Simulation summary

At the optB86b-vdW level, ordered Zr0.5Ti0.5Si2 (F222, no. 22) ((010) in-plane biaxial strain of +1.6%) shows a density of states within about 0.2 eV of the Fermi energy of 0.368 states/eV per atom, a strain energy of 8.973 meV/atom and an average in-plane stress (tensile positive) of 5.764 GPa.
At the DFT (PBE) level, titanium monosilicide (Cmmm, no. 65) shows a frequency of the lowest Γ-point optical mode (negative values denote imaginary frequencies) of 128.9 cm^-1.
According to DFT (PBE), AlInO3 (Cm, no. 8) has a formation energy of -2.14 eV atom⁻¹.
According to SevenNet-l3i5 (machine-learned potential), GaAgSTe (R3m, no. 160) (remark: without LO-TO splitting) has a highest optical phonon frequency at Γ of 211 cm^-1.
According to DFT (LDA), TiTa2Si6 (C222) (-2% uniaxial strain along [010]) has a density of states within about 0.2 eV of the Fermi energy of 0.223 states/eV per atom, a strain energy of 6.877 meV/atom and a uniaxial stress (+ tensile, − compressive) of -8.234 GPa.
According to DFT (PBE), GaIn5P6 (Pm, no. 6) has a hole conductivity effective mass (directional harmonic mean) of 0.161 m_0.
In experiments on PbTe (Fm-3m), the volume is 29.18 Å³/atom (diffraction). At the DFT (LDA) level, rock-salt lead monotelluride (Fm-3m, no. 225) shows a cell volume per atom of 32.7 A^3/atom.
As measured, SnS (herzenbergite, Pnma) has a band gap of 1.1 eV (indirect). According to DFT (PBE), TlI-type stannous sulfide has a calculated band-gap energy of 0.30 eV.
According to DFT (PBE), ScBN2 (Cm, no. 8) (+2% equibiaxial strain in (001), other strain components zero) (remark: doubtful) has a hole conductivity effective mass (directional harmonic mean) of 0.919 m_0.
Measurements on unstrained AlTaO4 (alumotantite, Pbcn) find a density of 7.47 g/cm³. According to DFT (PBE), aluminum orthotantalate (Cmc21, no. 36) (-1.5% [001] uniaxial strain) has a cell length a of 3.644 Å, a unit-cell parameter b of 16.16 Å, a lattice constant c of 4.950 Å, a mass density of 6.199 g/cm^3, a mean NN distance of 1.848 Å and a minimum distance from O to its nearest neighbors of 1.806 Å.
At the DFT (PBEsol) level, Ge3Si5 (Cm) (-0.75% uniaxial strain along [100]) shows a frequency of the lowest Γ-point optical mode (negative values denote imaginary frequencies) of 74.80 cm^-1.
Measurements on unstrained SrTiO3 (Pm-3m) find a volume of 11.91 Å³/atom (diffraction). At the rigid-ion Morse (force field) level, cubic perovskite strontium titanium trioxide ((110) in-plane biaxial strain of +1.6%) shows a cell volume per atom of 12.3 A^3/atom.
At the DFT (PBEsol) level, Ga3V (Pm-3n, no. 223) (P = 20 GPa) (remark: not the ground state) shows a mass density of 8.051 g/cm^3.
At the PET-OMat-S (machine-learned potential) level, ordered Hf0.5Ti0.5S2 (I-4m2, no. 119) shows a cell volume per atom of 22.3 A^3/atom.
According to rVV10, 2H-MoTe2 (P63/mmc) has a frequency of the lowest Γ-point optical mode (negative values denote imaginary frequencies) of 23.45 cm^-1.
According to SevenNet-0+D3(BJ) (machine-learned potential), Ti5SiN8 (F-43m, no. 216) has a formation energy of -1.45 eV atom⁻¹.
According to DFT (r2SCAN), TaSi2 (I4/mmm) has a density of states within about 0.2 eV of the Fermi energy of 0.264 states/eV per atom.
At the optB88-vdW level, In3GaTe4 (I422) (-0.8% uniaxial strain along [001]) shows a cell volume per atom of 32.8 A^3/atom.
According to DFT (LDA), a sheet of GeI2 has an average electron effective mass of 0.21 m_0.
At the PBE+D3(BJ) level, ordered Hf0.5Zr0.5Br1.5Cl1.5 (P31m, no. 157) (P = 0.5 GPa) shows a volume strain ε_V of -3.419 %.
According to DFT (PBEsol), L12 Ir3Ta (Pm-3m, no. 221) ((001) in-plane biaxial strain of +1.5%) has a frequency of the lowest Γ-point optical mode (negative values denote imaginary frequencies) of 117.0 cm^-1.
According to DFT (PBEsol), ZrTi3Si3Ge (Pm) (+0.8% biaxial strain in the (001) plane) has a cell volume per atom of 15.7 A^3/atom.
According to MACE-MPA-0 (machine-learned potential), Zn8S4Se3Te (P3m1) has a cell volume per atom of 22.6 A^3/atom.
According to PET-OMat-S+D3(BJ) (machine-learned potential), SiGe (P3m1) (+0.5% uniaxial strain along [1-100]) has a strain energy of 0.243 meV/atom and a uniaxial stress (+ tensile, − compressive) of 0.702 GPa.
At the WC level, Sn2CuBi2Pd3 (Pmm2, no. 25) shows a density of states within about 0.2 eV of the Fermi energy of 0.456 states/eV per atom.
According to SevenNet-0 (machine-learned potential), ordered ScIn0.5Ga0.5Se3 (R3, no. 146) ((0001) in-plane biaxial strain of -1%) has a strain energy of 1.334 meV/atom and an average in-plane stress (tensile positive) of -0.881 GPa.
Experimentally, Si3N4 (amorphous) has an electron mass of 0.5 m_e (film, approximate value). According to GFN1-xTB (tight binding), beta-trisilicon tetranitride (P63/m, no. 176) (under +2.25% shear between [11-20] and [1-100]) has an average electron effective mass of 1.27 m_0.
At the SevenNet-0 (machine-learned potential) level, CrRe2MoO12 (P4mm) shows a frequency of the lowest Γ-point optical mode (negative values denote imaginary frequencies) of -108.9 cm^-1.
According to DFT (PBE), layered hexagonal AlN (P63/mmc) (started as P63/mmc) has an energy relative to wurtzite of 115.3 meV/atom.
At the PBE+D4 level, ordered AlP0.5As0.5 (R3m, no. 160) (-1.5% [1-100] uniaxial strain) shows a strain energy of 1.804 meV/atom and a uniaxial stress (+ tensile, − compressive) of -1.780 GPa.
Experiment gives unstrained GeO2 (P42/mnm) a C12 of 188.2 GPa (single crystal, ultrasonics). Experiment gives unstrained GeO2 (rutile structure, P42/mnm) a shear modulus of 150.8 GPa (298 K, isotropic average), a C11 of 337.2 GPa (298 K) and a C13 of 187.4 GPa (298 K). Experiment gives unstrained GeO2 (tetragonal, P42/mnm) a Young's modulus of 378 GPa. At the DFT (r2SCAN) level, rutile germanium(IV) oxide (P42/mnm, no. 136) (lattice parameters set to VO2 values) shows a VRH shear modulus G of 131.9 GPa, a Young's modulus (Voigt–Reuss–Hill average) of 319.0 GPa, a single-crystal elastic constant C11 of 235.9 GPa, a single-crystal elastic constant C12 of 93.77 GPa and a single-crystal elastic constant C13 of 142.4 GPa.
At the DFT (r2SCAN) level, ordered Hf0.6Ti0.4O2 (I4/mmm, no. 139) shows a mass density of 8.669 g/cm^3, a mean NN distance of 2.133 Å, a cell length a of 3.500 Å, a lattice constant c of 24.74 Å and an average distance from the Ti site to its 8 nearest neighbors of 2.120 Å.